Computed values

| Formula | Symmetry | Case | lab value | Theory | Remark | Result |
|---|---|---|---|---|---|---|
| geikielite (MgTiO₃) | R3̄ | - | density 4 g/cm³, a = 5.054, c = 13.905 Å (geikielite, powder, 298 K, after cooling from 890 C, X-ray diffraction) | PBE | - | crystal density 3.788 g/cm3; mean distance to the closest neighbouring atom 1.915 Å; lattice parameter a 5.100 Å; lattice parameter c 14.03 Å; mean bond length between the Mg site and its 6 nearest neighbours 2.123 Å |
| NbAl₂ | Fm3̄m | - | - | r2SCAN | - | crystal density 4.043 g/cm3; mean distance to the closest neighbouring atom 2.696 Å; lattice parameter a 6.226 Å; mean bond length between the Nb site and its 8 nearest neighbours 2.696 Å |
| Al₄NPAs₂ | R3m | - | - | PBEsol | - | crystal density 3.327 g/cm3; mean distance to the closest neighbouring atom 2.225 Å; lattice parameter a 3.754 Å; lattice parameter c 37.14 Å; average first-shell bond length around the Al site 2.307 Å |
| HgZnSe2 | R-3m | - | - | PBE | - | crystal density 8.033 g/cm3; mean distance to the closest neighbouring atom 2.749 Å; lattice parameter a 3.942 Å; lattice parameter c 19.53 Å; mean bond length between the Hg site and its 6 nearest neighbours 2.909 Å |
| Sc₂Ru₃Cu₃C₂ | P4mm | - | - | PBE | - | crystal density 7.591 g/cm3; mean distance to the closest neighbouring atom 2.142 Å; lattice parameter a 4.048 Å; lattice parameter c 8.112 Å |
| B2 LiMg | Pm3̄m | - | - | PBE | - | crystal density 1.291 g/cm3; mean distance to the closest neighbouring atom 2.967 Å; lattice parameter a 3.425 Å; mean bond length between the Mg site and its 8 nearest neighbours 2.967 Å |
| Cu₂InScO₄ | P2/m | - | - | r2SCAN | - | crystal density 5.463 g/cm3; mean distance to the closest neighbouring atom 1.912 Å; lattice parameter a 5.675 Å; cell parameter along the b axis 3.268 Å; lattice parameter c 6.043 Å; lattice angle β of the conventional cell 107.9 deg |
| Ba2ScNbO6 | P4/mmm | - | - | PBEsol | - | crystal density 6.075 g/cm3; mean distance to the closest neighbouring atom 2.167 Å; lattice parameter a 4.099 Å; lattice parameter c 8.273 Å; mean bond length between the Sc site and its 6 nearest neighbours 2.099 Å |
| rock-salt LaP | Fm3̄m | - | density 5.22 g/cm³, a = 6.025 Å (NaCl type) | PBEsol | - | crystal density 5.274 g/cm3; mean distance to the closest neighbouring atom 2.991 Å; lattice parameter a 5.981 Å; mean bond length between the P site and its 6 nearest neighbours 2.991 Å |
| Ba₂BiTaO₆ | P4/mmm | - | - | PBEsol | - | crystal density 8.079 g/cm3; mean distance to the closest neighbouring atom 2.246 Å; lattice parameter a 4.268 Å; lattice parameter c 8.581 Å; mean bond length between the Ta site and its 2 nearest neighbours 1.923 Å |
| ilmenite-type SnMnO₃ | R3̄ | - | a = 5.359, c = 14.505 Å (diffraction) | PBEsol | not the ground state | crystal density 6.149 g/cm3; mean distance to the closest neighbouring atom 2.065 Å; lattice parameter a 5.376 Å; lattice parameter c 14.35 Å; mean bond length between the Sn site and its 6 nearest neighbours 2.097 Å |
| AgAlOSe | R3m | - | - | PBE+D3(BJ) | - | crystal density 5.685 g/cm3; mean distance to the closest neighbouring atom 2.318 Å; lattice parameter a 2.950 Å; lattice parameter c 26.73 Å; mean bond length between the Ag site and its 3 nearest neighbours 2.950 Å |
| Sc₂Ge₂Se₅ | P3̄m1 | - | - | rev-vdW-DF2 | - | crystal density 4.950 g/cm3; mean distance to the closest neighbouring atom 2.721 Å; lattice parameter a 3.916 Å; lattice parameter c 15.92 Å; average first-shell bond length around the Se site 2.775 Å |
| Sr₂CaMoO₆ | Fm3̄m | - | - | r2SCAN | - | crystal density 4.791 g/cm3; mean distance to the closest neighbouring atom 2.144 Å; lattice parameter a 8.265 Å; mean bond length between the Sr site and its 12 nearest neighbours 2.926 Å |
| antifluorite Be₂C | - | uniaxial [110] strain of -1.5% | unstrained Be2C (Fm-3m): density 2.44 g/cm³ (X-ray) | PBEsol | - | crystal density 2.512 g/cm3; mean distance to the closest neighbouring atom 1.850 Å; min. C–1NN distance 1.850 Å; longest C–neighbour distance in the first coordination sphere 1.873 Å; mean transverse normal strain 0.154 % |
| SnCd₄SeTe₄ | R3m | - | - | PBEsol | - | crystal density 7.183 g/cm3; mean distance to the closest neighbouring atom 2.959 Å; lattice parameter a 4.226 Å; lattice parameter c 51.92 Å; mean bond length between the Cd site and its 6 nearest neighbours 2.974 Å |